Simulation summary

Q: What does r²SCAN give for B1 hafnium monocarbide?
A: The atomic volume is 12.5 Å³/atom.

Q: What does rSCAN give for ordered ZnS0.6Se0.2Te0.2 (Imm2)?
A: The atomic volume is 21.8 Å³/atom.

Q: What does GGA-PBE give for NiAs-type titanium(II) sulfide (+0.75% biaxial strain in the (0001) plane)?
A: The atomic volume is 15.0 Å³/atom.
As measured, unstrained TiS (P63/mmc) has a volume of 15.18 Å³/atom (diffraction).

Q: What does vdW-DF give for Cu3IrW2Ti2 (I4mm)?
A: The atomic volume is 15.1 Å³/atom.

Task: estimate the r²SCAN result for ordered CdSe0.5Te0.5 (P3m1) (at 2 GPa).
Answer: atomic volume 30.5 Å³/atom

Task: estimate the GGA-PBEsol result for ordered In0.5Al0.5Sb (Pmn2_1).
Answer: atomic volume 31.6 Å³/atom

Task: estimate the SevenNet-0 (machine-learned potential) result for Al2YLaO6 (I-42m) (-0.5% biaxial strain in the (001) plane).
Answer: atomic volume 10.7 Å³/atom

Q: What does GGA-PBEsol give for wurtzite lithium chloride?
A: The atomic volume is 20.1 Å³/atom.
In experiments on LiCl (Fm-3m), the volume is 17.00 Å³/atom (diffraction).

Task: estimate the PET-OMat-S (machine-learned potential) result for FeNiLuO4 (R3m) (-1% biaxial strain in the (0001) plane).
Answer: atomic volume 12.2 Å³/atom

Q: What does PET-OMat-S (machine-learned potential) give for Sn2NiCu4Ag (R3m) (at 2 GPa)?
A: The atomic volume is 14.8 Å³/atom.

Task: estimate the DFT-LDA result for ordered In0.5Ga0.5S0.125Se0.875 (P3m1) (at 2 GPa).
Answer: atomic volume 23.9 Å³/atom

Q: What does MACE-MPA-0 (machine-learned potential) give for TaNbN2 (P-6)?
A: The atomic volume is 11.4 Å³/atom.

Q: What does GGA-PBE give for Dy4RhNi6Sn6 (Im-3m)?
A: The atomic volume is 18.9 Å³/atom.

Task: estimate the r²SCAN result for cubic GeTe (Fm-3m).
Answer: atomic volume 26.4 Å³/atom
In the lab, it shows a volume of 27.16 Å³/atom (diffraction).

Q: What does DFT-LDA give for SnMgS2 (P-6m2)?
A: The atomic volume is 27.9 Å³/atom.

Q: What does GGA-PBEsol give for hexagonal lanthanum(III) chloride (P6_3/m) (at 6 GPa)?
A: The atomic volume is 22.6 Å³/atom.